Computed values

C2 Ga1 Mn6 Sn1 (P4/mmm, tetragonal) | GGA-PBEsol | mean atomic volume: 11 Å^3/atom
SrBi2Ta2O9 (I4/mmm), at 6 GPa | r2SCAN meta-GGA | mean atomic volume: 13 Å^3/atom; vs observed: SrBi2Ta2O9 (I4/mmm) at ambient pressure: volume 13.85 Å³/atom (diffraction)
Hf1 Ni2 Sn2 Ti1 (Pmn21, orthorhombic) | GGA-PBE | mean atomic volume: 18 Å^3/atom
ordered ZnSe0.5Te0.5 (P3m1, trigonal) | GGA-PBE | mean atomic volume: 27 Å^3/atom
ordered Mg0.5Zn0.5O (C2/m, monoclinic) | r2SCAN meta-GGA | mean atomic volume: 10 Å^3/atom
Ni1 Si4 Ti3 (Pm, monoclinic), -1% biaxial strain in the (001) plane | PET-MAD-S 1.6 (machine-learned potential) | mean atomic volume: 14 Å^3/atom
WTiO4 (Cmmm), +0.5% uniaxial strain along [001] | GGA-PBE | mean atomic volume: 11 Å^3/atom
bismuth trichloride (BiCl3) (Pm-3m, cubic), -2% biaxial strain in the (001) plane | GGA-PBEsol | mean atomic volume: 37 Å^3/atom; vs observed: unstrained BiCl3 (Pna21): volume 27.58 Å³/atom (diffraction)
Al2 Ba1 O6 Ti1 (P4/mmm, tetragonal) | MACE-MPA-0+D3(BJ) (machine-learned potential) | mean atomic volume: 10 Å^3/atom
Ag1 As1 O2 (P4mm, tetragonal), at 1.5 GPa | GGA-PBEsol | mean atomic volume: 13 Å^3/atom
Ge1 N4 Si2 (Pm, monoclinic), +1.5% biaxial strain in the (100) plane | MACE-MPA-0 (machine-learned potential) | mean atomic volume: 11 Å^3/atom
ordered Ge0.375Si0.625 (Pm, monoclinic) | GGA-PBE | mean atomic volume: 22 Å^3/atom
elpasolite Cs2NaYBr6 | GGA-PBE | mean atomic volume: 36 Å^3/atom; vs observed: volume 36.12 Å³/atom (diffraction)
zinc metagermanate (ZnGeO3) (C2/c, monoclinic), +3.6% uniaxial strain along [001] | rigid-ion Morse (force field) | mean atomic volume: 14 Å^3/atom
Al2 In1 N6 Sc3 (P1, triclinic), Cm order | PET-OMAD-S (machine-learned potential) | mean atomic volume: 11 Å^3/atom
As1 Br1 Ta1 (R3m, rhombohedral), at 1 GPa | optB88-vdW | mean atomic volume: 21 Å^3/atom
As6 Ga3 In4 P1 (R3m, rhombohedral), -0.5% uniaxial strain along [0001] | GGA-PBEsol | mean atomic volume: 26 Å^3/atom
Hf1 La4 O12 Zr2 (R-3, rhombohedral), -1% uniaxial strain along [11-20] | PET-OMat-S (machine-learned potential) | mean atomic volume: 14 Å^3/atom
3R-tungsten diselenide, at 3 GPa | GFN1-xTB (tight binding) | mean atomic volume: 18 Å^3/atom; vs observed: WSe2 (P63/mmc) at ambient pressure: volume 20.15 Å³/atom (diffraction)
wurtzite zinc(II) selenide | revPBE | mean atomic volume: 24 Å^3/atom; vs observed: volume 22.39 Å³/atom (diffraction)
SrAl2ZrO6 (P4/mmm) | GGA-PBE | mean atomic volume: 10 Å^3/atom
RuPtInSb (Cm) | GGA-PBE | mean atomic volume: 20 Å^3/atom
titanium mononitride (TiN), -0.75% uniaxial strain along [111] | rev-vdW-DF2 | mean atomic volume: 9 Å^3/atom; vs observed: unstrained TiN (Fm-3m): volume 9.49 Å³/atom (diffraction)
cotunnite-type calcium fluoride, -1% uniaxial strain along [010] | PET-OMat-S (machine-learned potential) | mean atomic volume: 13 Å^3/atom; vs observed: unstrained CaF2 (Fm-3m): volume 13.58 Å³/atom (diffraction)
manganese(II) sulfide (MnS) (P63/mmc, hexagonal), at 5 GPa | MACE-MPA-0 (machine-learned potential) (remark: doubtful: it relaxed to a cell whose proportions differ from the given one's by over 8%) | mean atomic volume: 13 Å^3/atom; vs observed: MnS (F-43m) at ambient pressure: volume 21.95 Å³/atom (diffraction)
Mg6Cd2CN (P4/mmm) | SevenNet-0 (machine-learned potential) | mean atomic volume: 18 Å^3/atom
β-germanium(IV) nitride (P63/m, hexagonal), +1.5% uniaxial strain along [0001] | SevenNet-l3i5+D3(BJ) (machine-learned potential) | mean atomic volume: 13 Å^3/atom
Hg1 Mn1 Te2 (P-4m2, tetragonal), +1.5% biaxial strain in the (001) plane | GGA-PBE | mean atomic volume: 34 Å^3/atom
Ba2 O6 Ti1 Zr1 (P4mm, tetragonal) | AM05 | mean atomic volume: 14 Å^3/atom
calcite-type indium orthoborate | GGA-PBE | mean atomic volume: 11 Å^3/atom; vs observed: volume 10.36 Å³/atom (296 K, diffraction)
CuScO2 (P4/mmm) | RPBE+U | mean atomic volume: 11 Å^3/atom; vs observed: CuScO2 (P63/mmc): volume 12.77 Å³/atom (100 K, diffraction)
Hf3 Si5 Ti2 Zr2 (C2, monoclinic), at 1.5 GPa | GGA-PBEsol | mean atomic volume: 17 Å^3/atom